Calculated properties

[r2SCAN] Cs3MgH5 (space group P4/mmm, tetragonal): ρ_calc = 3.54 g cm⁻³, energy above the convex hull of competing phases = 32 meV/atom, cohesive energy = 2.00 eV/atom
[r2SCAN+rVV10] CsAuGa2Al4 (space group P4/mmm), (001) surface: work function φ = 1.76 eV
[r2SCAN] CeAl4C4 (space group I4/m, tetragonal): formation enthalpy = -0.30 eV/atom
[r2SCAN] Li2TiS2 (space group P-3m1, trigonal): formation enthalpy = -1.42 eV/atom
[PBE] CsRh3Pb5 (space group P6/mmm, hexagonal): formation enthalpy = -0.11 eV/atom
[r2SCAN] nickel arsenide (NiAs) (space group I4/mmm, tetragonal): ρ_calc = 6.14 g cm⁻³, cohesive energy = 3.88 eV/atom, electronic density of states at the Fermi level N(E_F) = 0.81 per eV per atom [experiment: NiAs (niccolite, P63/mmc): density 7.784 g/cm³ (298 K)]
[r2SCAN] LiPd2Bi (space group Fm-3m), (331) surface: surface formation energy = 0.74 J/m^2
[PBEsol] SiC: 4H-SiC with 4 C and 1 H added, structure 6191be: energy referenced to the starting point = -6.71 eV
[r2SCAN+rVV10] cesium calcium phosphate (CsCaPO4) (space group R3, rhombohedral): mean atomic volume = 21.0 Å^3/atom
[r2SCAN] SrPd2As2 (space group I4/mmm): formation enthalpy = -0.84 eV/atom
[r2SCAN] zirconium(IV) nitride (Zr3N4) (space group P6_3/m, hexagonal): formation enthalpy = -1.68 eV/atom
[rev-vdW-DF2] PdSnF8 (space group C2): mean atomic volume = 13.1 Å^3/atom
[PBEsol] HfO2: polar orthorhombic HfO2 with 5 H added, in charge state +1, structure 42162a: energy referenced to the starting point = 0.18 eV
[r2SCAN] Ti3P-type Ta3Si: ρ_calc = 14.13 g cm⁻³, energy above the convex hull of competing phases = -22 meV/atom, cohesive energy = 7.62 eV/atom, electronic density of states at the Fermi level N(E_F) = 0.49 per eV per atom [experiment: density 14.11 g/cm³ (PTi3 type)]
[r2SCAN+rVV10] scheelite-type LiBiF4: formation enthalpy = -2.84 eV/atom
[r2SCAN] Ca2RhSi2 (space group C2/m, monoclinic): ρ_calc = 3.87 g cm⁻³, energy above the convex hull of competing phases = 49 meV/atom, cohesive energy = 4.55 eV/atom, electronic density of states at the Fermi level N(E_F) = 0.38 per eV per atom
[r2SCAN] Cu2ThN2 (space group P-3m1, trigonal): ρ_calc = 9.72 g cm⁻³, energy above the convex hull of competing phases = 318 meV/atom, cohesive energy = 5.20 eV/atom
[the learned potential PET-MAD (on structures that it relaxed and DFT didn't)] Na3O(N3) (space group I4/mcm), ion: Na, by: vacancy: vacancy-mediated Na migration barrier (MLIP) = 0.43 eV, E_m(V_Na) for 3D percolation (MLIP) = 0.73 eV
[LDA] ⅔ CH3 + ⅓ Br on Si(111) at −2% strain (remark: counted from the hydrogen-terminated face): change in surface stress = -0.0761 N/m
[r2SCAN+rVV10] Sc4O4SeS (space group P-3m1, trigonal): mean atomic volume = 13.8 Å^3/atom
[r2SCAN+rVV10] LaCuS2 (space group R-3m, rhombohedral): ρ_calc = 3.79 g cm⁻³, energy above the convex hull of competing phases = 212 meV/atom, cohesive energy = 5.13 eV/atom [experiment: LaCuS2 (monoclinic, P21/c): density 5.29 g/cm³ (single crystal, directly measured density)]
[r2SCAN] Sc2MgZrAs4 (space group R3m, rhombohedral): net magnetic moment μ = 0.00 Bohr magnetons per atom
[r2SCAN+rVV10] KPt2 (space group Imma, orthorhombic), spin-paired calculation: mean atomic volume = 21.1 Å^3/atom
[HSE06+D3] CdGa2S4 (space group I-4): computed energy gap = 3.44 eV [experiment: band gap 3.44 eV]
[r2SCAN] NiCuP (space group F-43m, cubic): mean atomic volume = 12.5 Å^3/atom
[r2SCAN] MoSe2, doped with 10^20.7 cm⁻³ Nb, grown at 1100 °C with anion share 0.88 and 10^−4 bar of hydrogen, annealed at 675 °C (remark: an upper limit): log10 of the number of compensating elementary charges per cm³ = 12
[r2SCAN] Pt2B (space group Pnnm, orthorhombic): formation enthalpy = -0.28 eV/atom
[r2SCAN+rVV10] thallium fluoride (TlF) (space group P4/nmm, tetragonal): net magnetic moment μ = 0.00 Bohr magnetons per atom
[PBE] (001) CsBaPtAu surface (space group P2_1/m, monoclinic): surface formation energy = 0.12 J/m^2
[r2SCAN+rVV10] (11-20) Ba3ScPo2Se3 surface (space group P6_3/mcm, hexagonal): surface formation energy = 0.58 J/m^2
[r2SCAN+rVV10] CsCd4P3 (space group P4/mmm, tetragonal): net magnetic moment μ = 0.00 Bohr magnetons per atom
[r2SCAN+rVV10] (0001) Sn2GeS6 surface (space group P-31m, trigonal), against: ZnO: semilocal ionisation potential IP = E_vac − E_V = 6.93 eV, depth of the conduction band minimum below the vacuum level in semilocal DFT = 5.41 eV